In experiments on ZrO2 (P21/c), the volume is 11.74 Å³/atom (diffraction). PET-OMat-S (machine-learned potential) gives monoclinic ZrO2 (space group P21/c) a volume of 12.0 Å³ per atom.

HSE predicts that Cd3Zn2Se3STe (space group Cm, no. 8) (-1% strain applied along the [010] axis) has a volume of 26.7 Å³ per atom.

GGA-PBEsol gives Na2AsPS4 (space group P1, no. 1) a volume of 22.6 Å³ per atom.

When unstrained ZnO (P63mc) is measured, the volume is 11.80 Å³/atom (diffraction). GGA-PBEsol predicts that wurtzite ZnO (space group P63mc) (-0.5% uniaxial strain along [1-100]) has a volume of 11.8 Å³ per atom.

r²SCAN gives Ta2VC3 (space group P4/mmm) a volume of 10.5 Å³ per atom.

Measurements on unstrained CeO2 (Fm-3m) find a volume of 13.18 Å³/atom (298 K, diffraction). r²SCAN gives cubic CeO2 (+0.5% biaxial strain parallel to (111)) a volume of 13.4 Å³ per atom.

AM05 gives KLiTlSb (space group R3m, no. 160) a volume of 32.5 Å³ per atom.

r²SCAN predicts that ScReNi4 (space group F-43m) has a volume of 12.6 Å³ per atom.

HSE06+D3(BJ) gives ordered Zr0.5Ti0.5Te2 (space group P2/m, no. 10) (-1% strain applied along the [001] axis) a volume of 25.9 Å³ per atom.

GGA-PBEsol predicts that Al5P2As2Sb (space group Imm2, no. 44) (P = 2 GPa) has a volume of 22.5 Å³ per atom.

GGA-PBEsol gives CaMgScWO6 (space group Cm) a volume of 11.5 Å³ per atom.

GFN1-xTB (tight binding) gives GeSn (space group Pmna) a volume of 28.3 Å³ per atom.

GGA-PBEsol predicts that Sc2CdO4 (space group R3m, no. 160) has a volume of 13.1 Å³ per atom.

HSE predicts that VTaGe4 (space group C2/m, no. 12) has a volume of 15.2 Å³ per atom.

r2SCAN+D3(BJ) gives K2Bi2O2SSe (space group P4mm, no. 99) a volume of 21.0 Å³ per atom.

r2SCAN+D4 predicts that Be2Zn3Se4Te (space group R3m, no. 160) has a volume of 21.4 Å³ per atom.

Stillinger-Weber (force field) gives ZnCd5S4Te2 (space group P1, no. 1) a volume of 26.7 Å³ per atom.

HSE predicts that RhNiSi4 (space group R-3m) has a volume of 13.9 Å³ per atom.

GGA-PBEsol gives Zr6Sn2O (space group Fm-3m, no. 225) a volume of 19.5 Å³ per atom.

MS-B86bl gives TiTaW4 (space group Cmmm) a volume of 16.1 Å³ per atom.

GGA-PBEsol gives V5Ni (space group P-1, no. 2) a volume of 12.5 Å³ per atom.

r2SCAN-L gives LaRu2Si2N (space group I4/mmm, no. 139) a volume of 16.1 Å³ per atom.

GGA-PBEsol predicts that anti-Ruddlesden–Popper Ca4As2O has a volume of 22.2 Å³ per atom.

HSE gives InGa2N2As (space group P3m1, no. 156) (P = 5 GPa) a volume of 15.6 Å³ per atom.

HSE predicts that ordered Mg0.75Zn0.25O (space group P4/nmm, no. 129) has a volume of 9.4 Å³ per atom.

PBEsol+D3(BJ) gives ordered Ga0.4Al0.6Sb (space group I-4m2, no. 119) a volume of 28.5 Å³ per atom.

GGA-PBEsol gives CuAgHgSnSe2Te2 (space group C2, no. 5) (+0.8% biaxial strain parallel to (010)) a volume of 28.4 Å³ per atom.

Experiment gives K (Im-3m) a volume of 75.62 Å³/atom (diffraction). PET-OMAD-S (machine-learned potential) gives hcp K (space group P63/mmc) a volume of 71.0 Å³ per atom.

LAK predicts that Cd4S2TeSe (space group I-4m2) has a volume of 24.4 Å³ per atom.

When unstrained SnS (Pnma) is measured, the volume is 24.31 Å³/atom (diffraction). GGA-PBEsol predicts that alpha-SnS (-0.75% strain applied along the [010] axis) has a volume of 23.5 Å³ per atom.

r²SCAN predicts that SiGe (space group Pmma) has a volume of 21.3 Å³ per atom.

PET-OMat-S (machine-learned potential) predicts that CuMgBi (space group C2/m, no. 12) has a volume of 24.1 Å³ per atom.